GLLB-SC predicts that wurtzite ZnS in P63mc has a hole mass (harmonic mean over directions) of 0.456 m_e. Measurements on it find a hole mass of 0.49 m_e (in the basal plane, top). DFT-PBEsol gives delafossite CuAlO2 in R-3m (ε = +1.5% along [11-20], all other strain components zero) (remark: doubtful) a hole mass (harmonic mean over directions) of 2.091 m_e. Measurements on unstrained CuAlO2 (delafossite 3R, R-3m) find a hole mass of 0.6 m_e (single crystal, in the basal plane, 300 K, ARPES). DFT (LDA) gives Al3P2As in P3m1 a hole mass (harmonic mean over directions) of 0.304 m_e, a shear modulus (Hill average) of 45.29 GPa, a Young's modulus (Hill average) of 115.3 GPa, an elastic constant C11 of 154.2 GPa and an elastic constant C12 of 55.08 GPa. DFT-r2SCAN predicts that ScB3N4 in P-43m has a hole mass (harmonic mean over directions) of 1.612 m_e. DFT-r2SCAN gives c-BP a hole mass (harmonic mean over directions) of 0.259 m_e. DFT (LDA) predicts that B2NP in P-4m2 (biaxial ε_∥ = -1%, (001) plane) has a hole mass (harmonic mean over directions) of 0.304 m_e. DFT (LDA) predicts that CuScO2 in R-3m (in the CuInO2 lattice) (remark: doubtful) has a hole mass (harmonic mean over directions) of 0.986 m_e. PBEsol+D3 gives cristobalite-type BPO4 in I-4 (+1% biaxial strain in the (100) plane) (remark: doubtful) a hole mass (harmonic mean over directions) of 3.863 m_e. DFT (LDA) gives AlN a hole mass (harmonic mean over directions) of 0.682 m_e. DFT-PBE gives perovskite KZnF3 in Pm-3m (remark: doubtful) a hole mass (harmonic mean over directions) of 1.184 m_e. DFT-PBE gives rutile SnO2 in P42/mnm (at 1.5 GPa) a hole mass (harmonic mean over directions) of 1.427 m_e. mBJ predicts that YGaN2 in P3m1 (biaxial ε_∥ = -2.25%, (11-20) plane) (remark: doubtful) has a hole mass (harmonic mean over directions) of 2.463 m_e. WC predicts that antifluorite Li2Se (under 4 GPa) has a hole mass (harmonic mean over directions) of 0.537 m_e. DFT-PBEsol predicts that CdTe (biaxial ε_∥ = +2.4%, (001) plane) has a hole mass (harmonic mean over directions) of 0.118 m_e, a shear modulus (Hill average) of 14.04 GPa, a Young's modulus (Hill average) of 37.55 GPa, an energy relative to the unstrained cell of 4.516 meV/atom and a mean in-plane stress, positive in tension of 0.897 GPa. Experimentally, unstrained CdTe (F-43m) has a shear modulus of 14.2 GPa and a Young's modulus of 36.5 GPa. Experimentally, unstrained CdTe (zincblende, F-43m) has a hole mass of 0.66 m_e (77 K). DFT-r2SCAN gives rock-salt NaBr (under 4 GPa) a hole mass (harmonic mean over directions) of 0.880 m_e. DFT (LDA) gives antifluorite Li2Te a hole mass (harmonic mean over directions) of 0.457 m_e.